Simulation summary

Crystal & Space group & Case & Theory & Remark & Result & experiment \\
\hline
ordered InP0.5As0.5 & P-4m2 & - & GW (G0W0 from PBE) & - & calculated minimum direct band gap 0.604 eV & - \\
FeSi-type AlPt & - & - & PBEsol & - & atomic volume 14 Å3/atom & - \\
Ni3Ru2Al3 & Pmm2 & - & PET-OMat-S (machine-learned potential) & - & atomic volume 13 Å3/atom & - \\
Sr2CuSbO6 & Fm-3m & under uniaxial strain of +2% in the [001] direction & PBEsol & - & electronic density of states near the Fermi level (within about 0.2 eV) 0.308 states/eV per atom; maximum site-projected spin moment 0.000 Bohr magnetons; strain-induced change in total energy 0.642 meV atom⁻¹; applied uniaxial stress (σ > 0 for tension) 0.922 GPa & - \\
ordered Ba0.5Sr0.5ZrO3 & Pmm2 & under uniaxial strain of -2.4% in the [001] direction & LDA & doubtful & harmonic mean of the directional hole effective masses 1.208 mₑ & - \\
NiAl & R-3m & under biaxial strain of +1.6% in the (0001) plane & PET-OMat-S (machine-learned potential) & - & strain-induced change in total energy 4.588 meV atom⁻¹; mean in-plane stress (negative in compression) 3.547 GPa & - \\
Sc4AlBN6 & P3m1 & fixed Ga4AlBN6 cell & PBEsol & - & harmonic mean of the directional hole effective masses 1.360 mₑ & - \\
Sc2H3P3O9 & P63/m & +3.6% biaxial strain in the (0001) plane & PBE & - & lattice parameter along the a axis 8.850 angstrom; unit-cell parameter c 7.749 angstrom; mass density 2.084 g/cc; average nearest-neighbor distance 1.552 angstrom; min. O–1NN distance 1.533 angstrom; maximum first-shell O–neighbour separation r_max 1.559 angstrom & unstrained Sc2H3P3O9 (P63/m): a = 8.306, c = 7.697 Å (293 K, diffraction) \\
Ge5Si3 & Pmm2 & -1.5% uniaxial strain along [100] & HSE06@PBE & - & calculated minimum direct band gap 1.055 eV & - \\
CoPd & Pm-3m & fixed CoFe cell & EAM (force field) & - & Voigt–Reuss–Hill shear modulus 73.26 GPa; polycrystalline Young's modulus (Hill) 205.9 GPa; elastic stiffness coefficient c11 384.6 GPa; elastic stiffness coefficient c12 350.6 GPa; elastic stiffness coefficient c44 171.2 GPa; VRH Poisson's ratio 0.405 & - \\
chalcopyrite In0.5Ga0.5P & - & under biaxial strain of -1.5% in the (001) plane & PBEsol & - & ε_⊥ (normal to the (001) plane) 1.518 % & - \\
ordered Ta0.5Nb0.5P & Imm2 & under biaxial strain of +2% in the (001) plane & PBEsol & - & atomic volume 16 Å3/atom & - \\